First-principles data

When SrNb2Se4 in Pmmn is calculated with HSE06, the computed direct gap Eg^dir is 1.21 eV and the computed band gap in the presence of spin-orbit coupling is 1.06 eV. We ran HSE06 on t-LaVO4 and found that its computed direct gap Eg^dir is 4.60 eV and its computed band gap in the presence of spin-orbit coupling is 4.58 eV. Measurements on LaVO4 (P21/c) find an optical gap of 3.4 eV (roughly, from a Tauc plot that assumes an indirect gap, at room temperature, by diffuse reflectance, on a polycrystal). When Ca3O(CO4) in I4/mcm is calculated with HSE06, the computed direct gap Eg^dir is 6.58 eV. We ran r²SCAN on ZrSnO3 in P21/c and found that its computed direct gap Eg^dir is 2.56 eV and its computed band gap in the presence of spin-orbit coupling is 2.53 eV. We ran HSE06 on K2SnCl4·H2O in Pnma and found that its computed direct gap Eg^dir is 4.57 eV and its computed band gap in the presence of spin-orbit coupling is 4.51 eV. We ran HSE06 on CaLaAlSiN4 in P21 and found that its computed direct gap Eg^dir is 4.38 eV, its computed band gap in the presence of spin-orbit coupling is 4.27 eV, its crystallographic density Dx is 4.43 g/cm3 and its energy above the convex hull of competing phases is 49 meV/atom. When K4Co2W2N7 in P-1 is calculated with HSE06, the computed direct gap Eg^dir is 1.94 eV. When LaSiTe3 in P21/c is calculated with HSE06, the computed direct gap Eg^dir is 2.23 eV and the computed band gap in the presence of spin-orbit coupling is 1.79 eV.